Calculations on BaCrSe2 (P4/nmm, No. 129) with PBE yield a cell volume per atom of 27.6 Å³ per atom.
With r2SCAN, we obtain for Li2ZnF4 (Fd-3m, No. 227) a cell volume per atom of 10.1 Å³ per atom.
Calculations on Li4Fe3VO8 (P1) with r²SCAN+U yield a cell volume per atom of 11.2 Å³ per atom.
Calculations on Pm2Ac2AsS2F2 (R-3m, No. 166) with r²SCAN+rVV10 yield a cell volume per atom of 23.4 Å³ per atom.
With r²SCAN+U, we obtain for La2NiCrO6 (P-1, No. 2) a cell volume per atom of 11.7 Å³ per atom.
With vdW-DF-cx, we obtain for Sr2PaN2 (P-3m1, No. 164) a cell volume per atom of 21.6 Å³ per atom.
With r²SCAN+D4, we obtain for BiPtTe5Br3 (Cc, No. 9) a cell volume per atom of 32.0 Å³ per atom.
With PBE, we obtain for Dy4Ni2InGe4 (C2/m) a cell volume per atom of 20.0 Å³ per atom. In the lab, it shows a volume of 19.69 Å³/atom (293 K, diffraction).
With r2SCAN, we obtain for Sc6Be3Si8 (P-62m, No. 189) a cell volume per atom of 16.0 Å³ per atom.
With r²SCAN+D4, we obtain for PBr4Cl5 (P1, No. 1) a cell volume per atom of 32.6 Å³ per atom.
Calculations on LuCdAl (P-6m2, No. 187) with r2SCAN yield a cell volume per atom of 21.6 Å³ per atom.
Calculations on Fe6O(PO4)4(OH)2·H2O (C2, No. 5) with r²SCAN+U yield a cell volume per atom of 10.6 Å³ per atom. Experimentally, Fe3P2H2O10 (P21/c) has a volume of 10.50 Å³/atom (110 K, diffraction).